Simulation summary

With HSE06, we obtain for β-BiTaO4 a lattice constant a of 5.588 Å, a lattice constant b of 7.708 Å and a lattice constant c of 7.811 Å. Experiment gives it a = 7.663, b = 5.588, c = 7.787 Å (neutron powder diffraction refinement, on the paper's own axes).
Calculations on HfCo2Al5 (space group I4/mmm) with r2SCAN yield a lattice constant a of 3.936 Å, a lattice constant c of 14.57 Å, a density of 6.343 g/cm³, a mean distance to the nearest neighbour of 2.479 Å and a shortest distance between two atoms of 2.378 Å.